Calculated properties

Task: estimate the HSE result for the (1 1 1) face of diamond cubic Si (15.8 Å film, hydrogen-capped).
Answer: theoretical electronic band gap 1.55 eV
When bulk Si (diamond, Fd-3m) is measured, the band gap is 1.14 eV.

Q: What does HSE06@PBE give for the (0001) face of α-quartz-type BeF2 (8.8 Å film)?
A: The theoretical electronic band gap is 9.44 eV.

Q: What does HSEsol give for AlCr2VO6 (R3) (remark: not the ground state)?
A: The theoretical electronic band gap is 3.09 eV.

Task: estimate the GGA-PBE result for the (11-20) face of NiCoGe2Si2 (R3m) (3.9 Å film).
Answer: theoretical electronic band gap 0.00 eV

Q: What does r²SCAN give for the (1 0 0) face of SnSiO4 (Pmn21) (4.4 Å film)?
A: The theoretical electronic band gap is 0.28 eV.

Task: estimate the rev-vdW-DF2 result for an isolated sheet of Bi2MnS2Te2 (R3m) (1 layer).
Answer: theoretical electronic band gap 0.52 eV

Q: What does WC give for TaZrHf2Si8 (C222)?
A: The theoretical electronic band gap is 0.00 eV.

Task: estimate the HSE06@PBE result for a sheet of WS2 (P63/mmc) (3 layers).
Answer: theoretical electronic band gap 1.63 eV
In the lab, WS2 (P63/mmc) shows an optical gap of 1.98 eV (nanostructure, 1 layer, room-temperature photoluminescence).

Q: What does HSE06@PBE give for a thin film exposing the (100) face of Ga2O3 (about 12 Å thick, with In for the outermost Ga)?
A: The theoretical electronic band gap is 3.87 eV.

Task: estimate the HSE result for Al6As2PSb3 (Cm).
Answer: theoretical electronic band gap 1.18 eV

Q: What does HSE06@PBE give for the (0 0 1) face of anatase-type ZrO2 (8.1 Å film)?
A: The theoretical electronic band gap is 5.21 eV.
Experiment gives bulk ZrO2 (phase not stated) a band gap of 5.8 eV.

Q: What does r²SCAN give for the (1 0 0) face of Pt2GeSi (Pmma) (4.9 Å film)?
A: The theoretical electronic band gap is 0.00 eV.

Task: estimate the HSE06@PBE result for the (1 1 0) face of AgLiCl2 (P4/mmm) (8.0 Å film).
Answer: theoretical electronic band gap 2.86 eV

Task: estimate the DFT-LDA result for an isolated sheet of tetradymite-type Sb2SeTe2 (1 layer).
Answer: theoretical electronic band gap 0.61 eV
In experiments on bulk Sb2SeTe2 (R-3m), the band gap is 0.34 eV (296 K, optical transmission).

Q: What does GGA-PBE give for Rb2Cd8As3P3 (P2/m)?
A: The theoretical electronic band gap is 0.00 eV.

Task: estimate the HSE06@PBE result for the (0 1 0) face of M'-type TaYO4 (10.8 Å film).
Answer: theoretical electronic band gap 6.07 eV
As measured, TaYO4 (P2/c) has an optical gap of 5.1 eV (at an unstated temperature, from absorption and luminescence, on a powder).

Q: What does GGA-PBEsol give for the (11-20) face of AlGa2As3 (P3m1) (8.0 Å film)?
A: The theoretical electronic band gap is 0.97 eV.

Task: estimate the HSE06@PBE result for Zn2HgMg3O6 (P1).
Answer: theoretical electronic band gap 2.20 eV

Task: estimate the r2SCAN+rVV10 result for the (0 1 0) face of MoGeSi (Fdd2) (4.4 Å film).
Answer: theoretical electronic band gap 0.00 eV

Q: What does HSE06@PBE give for the (1 1 0) face of sphalerite (ZnS) (5.8 Å film)?
A: The theoretical electronic band gap is 3.53 eV.
Measurements on bulk ZnS (β, zincblende, F-43m) find a band gap of 3.84 eV.

Q: What does PBE+D3(BJ) give for an isolated sheet of beta-InSe (P63/mmc) (1 layer)?
A: The theoretical electronic band gap is 1.62 eV.
Experimentally, bulk InSe (P63/mmc) has a band gap of 1.28 eV.

Q: What does HSE06@PBE give for the (11-20) face of SnPbO2 (R3m) (3.8 Å film)?
A: The theoretical electronic band gap is 2.97 eV.

Q: What does GW (G₀W₀@PBE) give for Mo3WSe3S3Te2 (Pm)?
A: The theoretical electronic band gap is 0.94 eV.

Task: estimate the GGA-PBEsol result for W3MoTaY (R3m).
Answer: theoretical electronic band gap 0.00 eV